ordered PbS₀.₂₅Se₀.₅Te₀.₂₅ (R3m, rhombohedral), +3% biaxial strain in the (11-20) plane by PET-OMat-S (machine-learned potential) => lowest zone-centre optic mode frequency (negative when imaginary) 22.64 1/cm
Ag₃AlGa₂O₆ (C2/m, monoclinic) by DD-r2SCANH => calculated band-gap energy 2.8 eV
BeO (P42/mnm), -1% uniaxial strain along [110] by LDA => lowest zone-centre optic mode frequency (negative when imaginary) 178.4 1/cm
TiNbRu₄Al₂ (P4/mmm, tetragonal) by PET-OMAD-S (machine-learned potential) (remark: without LO-TO splitting) => highest phonon wavenumber at q = 0 (without LO–TO splitting) 367 1/cm
ZrSn₃Te₈ (P2/m, monoclinic) by rVV10 => average distance between Te and its 3 nearest neighbours 3.070 Å
L12-ordered NiPt₃ by r2SCAN+rVV10 (remark: doubtful) => magnetic moment per atom 0.4 μB/atom
ZnP₂ (Pna2₁, orthorhombic) by PET-OMat-S+D3(BJ) (machine-learned potential) => E_form -0.2 eV/atom [measured: ZnP2 (tetragonal, P41212): formation enthalpy -101.7 kJ/mol, or -0.3513 eV/atom (298 K)]
Zn3SeTe2 (Imm2) by WC => calculated minimum direct band gap 0.962 eV
RhAl₃ (Pm-3n, cubic) by PBEsol => compression modulus 146 GPa
CsAlTe₂ (I4/mcm, tetragonal) by PET-MAD-S 1.6 (machine-learned potential) => elastic constant C44 9.75 GPa, ν_VRH 0.256, longitudinal wave velocity of the polycrystalline aggregate 2.704 km/s, isotropic aggregate VS 1.549 km/s, θD from elastic constants 152.9 K
ordered In₀.₅Ga₁.₅STe₂ (P1, triclinic) by r2SCAN => E_form -0.5 eV/atom
ZnTe (F-43m, cubic), +1.5% biaxial strain in the (111) plane by LDA => average volume per atom 27 Å³/atom [measured: unstrained ZnTe (F-43m): volume 28.08 Å³/atom (diffraction)]
Al3SiCN3 (Pm) by SCAN+rVV10 => calculated minimum direct band gap 4.404 eV
NaCd2GaO4 (I-42m), on the lattice of AgCd2GaO4 by HSE06 => calculated minimum direct band gap 2.453 eV
W₆PtAg (Pm-3, cubic), on the lattice of Nb6PtAg by r2SCAN => average DOS within approximately ±0.2 eV of the Fermi level 0.950 states/eV per atom
Cl (P2₁/c, monoclinic), at 1.5 GPa by G0W0+BSE => lowest direct exciton binding energy 1.531 eV, index of refraction n at a wavelength of 589 nm accounting for electron-hole attraction 2.109
B2 YIn by mBEEF => average DOS within approximately ±0.2 eV of the Fermi level 0.525 states/eV per atom, avg. Fermi velocity vF 4.788 10⁵ m/s, ħω_p (directional average) 3.906 eV, ρ0λ averaged over transport directions 20.36 10⁻¹⁶ Ω m²
Nb₃Mo₃Al₂ (R32, rhombohedral) by r2SCAN => average DOS within approximately ±0.2 eV of the Fermi level 0.931 states/eV per atom
Ba2YSbO6 (Fm-3m), on the lattice of Ba2ScSbO6 by HSE06 => calculated band-gap energy 6.4 eV
BeZn₃S₄ (I-42m, tetragonal) by HSE06 (remark: doubtful: it includes the strain energy of another functional's geometry) => E_form -1.0 eV/atom
In4Al3Sb6As (R3m) by r2SCAN => volumetric mass density 5.033 g/cm³, ⟨dNN⟩ 2.718 Å, unit cell dimension a 4.472 Å, cell length c 76.89 Å, mean distance between the antimony site and the 4 closest atoms 2.758 Å
Zn3ScAlS6 (R3m) by PET-OMAD-S+D3(BJ) (machine-learned potential) => compression modulus 76 GPa
MgSnPAs (I2₁2₁2₁, orthorhombic), on the lattice of CdSnPAs by HSE06 => calculated minimum direct band gap 1.556 eV
ordered Cu₂ZrSe₁.₅S₁.₅ (Cm, monoclinic), -1.5% biaxial strain in the (001) plane by PBEsol => average volume per atom 19 Å³/atom